Calculated properties

1. low-temperature GeS2 (space group Fdd2): r2SCAN+rVV10 average volume per atom 25 Å^3/atom [lab value: volume 24.82 Å³/atom (diffraction)]
2. BaSr7Mn4Ge8O4S24 (space group Cm): r2SCAN average volume per atom 24 Å^3/atom
3. Pb18ZrTiO22 (space group I4), (101) surface: r2SCAN+rVV10 (remark: may be polar) surface energy σ 0.7 J/m²
4. Ag2HgSiSe3S (space group Cm): r2SCAN+rVV10 shear modulus μ 11 GPa, Young's modulus 31 GPa
5. Fe6Ga (space group R-3m), (01-15) surface: r2SCAN work function φ 3.8 eV
6. Mg3Hg12WSe16 (space group I-43m): HSE06 computed band-gap energy 0.0 eV
7. Sr3Al2O6 (space group R-3c): r2SCAN+rVV10 K0 105 GPa
8. La2GeH2 (space group I4/mmm): r2SCAN heat of formation -0.8 eV per atom
9. KHf2Te6 (space group Amm2): r2SCAN+rVV10 elongation of the equilibrium crystal habit 1.99, equilibrium morphology flatness 1.3, percentage area of the main crystallographic form in the equilibrium habit 55 %, Wulff-averaged surface energy 0.354 J/m², E_f of a 5 nm nanoparticle -0.775 eV per atom, sphericity of the Wulff shape 0.85
10. CdZn3S4 (space group P-43m), (100) surface: the study of adsorption in HSE06 (starting from r2SCAN's structures) HSE06 adsorption energy of CO -0.13 eV
11. spinel CoGa2O4: r2SCAN+U+rVV10 heat of formation -2.0 eV per atom
12. Sc7MoB24O48 (space group P1): r2SCAN average volume per atom 11 Å^3/atom